CaZnGe in Cmcm
functional: PET-OMat-S (machine-learned potential)
volume: 21.8 Å³/atom

Mg2ZrTiN4 in P2/m
functional: DFT-r2SCAN
remark: doubtful
electron band mass: 0.44 m0

FeNiP in P-62m
functional: DFT (LDA)
near-Fermi-level density of states (DOS, window half-width ≈ 0.2 eV): 0.711 states/eV per atom
spin polarization near the Fermi level: -67.30 %
maximum local spin moment: 1.332 μB

RbGaBrCl2 in P1
functional: DFT-PBEsol
bulk modulus K: 7 GPa

cubic TiZr3O in Pm-3m, #221
functional: rSCAN
calculated energy gap: 0.00 eV

tetragonal ordered Cd0.8Zn0.2O in I4, #79
functional: MACE-MPA-0 (machine-learned potential)
elastic stiffness coefficient c44: 46.87 GPa
ν (Hill average): 0.342
speed of sound (longitudinal, polycrystalline): 4.825 km s⁻¹
polycrystalline transverse sound velocity: 2.367 km s⁻¹
elastic Debye temperature θD: 337.2 K

rutile MgF2 in P42/mnm, #136
functional: DFT-r2SCAN
unit cell dimension a: 4.622 Å
c-axis lattice parameter: 3.046 Å
mass density: 3.180 g cm⁻³
mean NN distance: 1.980 Å
Mg–neighbour distance averaged over the 6 closest atoms: 1.990 Å
measured: a = 4.62, c = 3.05 Å (rutile), density = 3.177 g/cm³ (sellaite, X-ray)

hexagonal Al2NiRuTi2 in P-6m2, #187
functional: SevenNet-l3i5 (machine-learned potential)
volume: 14.4 Å³/atom

B2PAs in P-4m2, +0.75% biaxial strain in the (100) plane
functional: GFN1-xTB (tight binding)
remark: without LO-TO splitting
maximum zone-center phonon frequency (no LO-TO splitting): 734 cm-1

orthorhombic Cu2Rh3Ca2B4 in Fmmm, #69
functional: DFT-r2SCAN
formation energy from the elements: -0.30 eV atom⁻¹

tetragonal AgKSe in P4/nmm, #129, strained +5.4% in shear between [001] and [110]
functional: PET-OMAD-S (machine-learned potential)
softest optical mode frequency at q = 0 (negative if unstable): 46.29 cm-1

monoclinic ordered ZrTa0.5Nb0.5O4F in P2, #3, biaxially strained by +0.75% in the (001) plane
functional: PET-OMAD-S (machine-learned potential)
softest optical mode frequency at q = 0 (negative if unstable): 95.59 cm-1

tetragonal VWTa4 in P4/mmm, #123
functional: MS-PBEl
near-Fermi-level density of states (DOS, window half-width ≈ 0.2 eV): 1.217 states/eV per atom

C in Fd-3m, -1.2% biaxial strain in the (110) plane
functional: PET-OMAD-S (machine-learned potential)
volume: 5.5 Å³/atom
measured: unstrained C (Fd-3m): volume = 5.67 Å³/atom (293 K, diffraction)

trigonal Na2CsI3 in P-3m1, #164
functional: rSCAN
hole effective mass (harmonic mean over directions): 1.063 m0

tetragonal Ni2CaGe2 in I4/mmm, #139
functional: DFT-HSE06
near-Fermi-level density of states (DOS, window half-width ≈ 0.2 eV): 0.454 states/eV per atom

NbRh3 in Pm-3m, +3% biaxial strain in the (110) plane, other dimensions held
functional: HSE12
calculated energy gap: 0.00 eV

orthorhombic ordered AlP0.6Sb0.4 in Imm2, #44
functional: DFT-PBEsol
remark: doubtful: the gap is so narrow that the bands may be inverted
hole effective mass (harmonic mean over directions): 0.306 m0

monoclinic Zr2As2O in C2/m, #12
functional: MACE-MPA-0 (machine-learned potential)
remark: without LO-TO splitting
maximum zone-center phonon frequency (no LO-TO splitting): 490 cm-1

Ta2Pt in I4/mmm
functional: HSE12s
softest optical mode frequency at q = 0 (negative if unstable): 103.0 cm-1

rhombohedral KHCl2 in R-3m, #166
functional: AFQMC
energy of cohesion: 2.863 eV atom⁻¹

rhombohedral Be4NaAs3 in R-3m, #166
functional: DFT-r2SCAN
formation energy from the elements: -0.31 eV atom⁻¹

tetragonal ordered Sr1.5Ca0.5HgGe in P-4m2, #115
functional: MACE-MPA-0 (machine-learned potential)
elastic Debye temperature θD: 210.5 K

orthorhombic Ni5Cr in Cmmm, #65
functional: DFT (LDA)
near-Fermi-level density of states (DOS, window half-width ≈ 0.2 eV): 1.567 states/eV per atom
spin polarization near the Fermi level: 23.64 %
maximum local spin moment: 1.170 μB

chalcopyrite CuBSe2 in I-42d, #122, +1.5% (001) biaxial strain, out-of-plane dimension fixed
functional: DFT-r2SCAN
softest optical mode frequency at q = 0 (negative if unstable): 76.20 cm-1
mean high-frequency relative permittivity: 8.837
mean long-wavelength refractive index: 2.973

trigonal Ga2Cd2S5 in P-3m1, #164
functional: rVV10
remark: without LO-TO splitting
maximum zone-center phonon frequency (no LO-TO splitting): 417 cm-1

LaIn2BiTe4 in P2/m
functional: HISS
calculated energy gap: 0.16 eV

IrRh7 in Fm-3m
functional: DFT-r2SCAN
formation energy from the elements: -0.01 eV atom⁻¹

tetragonal CuSrAsF in P4/nmm, #129
functional: DFT-r2SCAN
volume: 18.1 Å³/atom

rhombohedral CuSiSbS in R3m, #160
functional: DFT-r2SCAN
elastic Debye temperature θD: 339.2 K

tetragonal AgAuZr2 in I4/mmm, #139
functional: DFT (LDA)
near-Fermi-level density of states (DOS, window half-width ≈ 0.2 eV): 0.951 states/eV per atom
⟨vF⟩: 5.365 10⁵ m/s

monoclinic ordered Lu2Hf0.5Zr0.5N3 in C2/m, #12
functional: r2SCAN+SOC
remark: doubtful: it includes the strain energy of another functional's geometry
energy of mixing ΔE_mix (reference states: Lu2HfN3 and Lu2ZrN3, both in space group P-3m1): -0.346 meV atom⁻¹